DFT results

Formula & Symmetry & Case & Method & Calculated bandgap energy [eV] & experiment \\
\hline
W3MoS8 & Imm2 & +1.6% biaxial strain in the (010) plane & GFN1-xTB (tight binding) & 1.49 & Mo0.25W0.75S2 (alloy, P63/mmc): optical gap = 1.9 eV (1 layer, reflectance contrast at room temperature) \\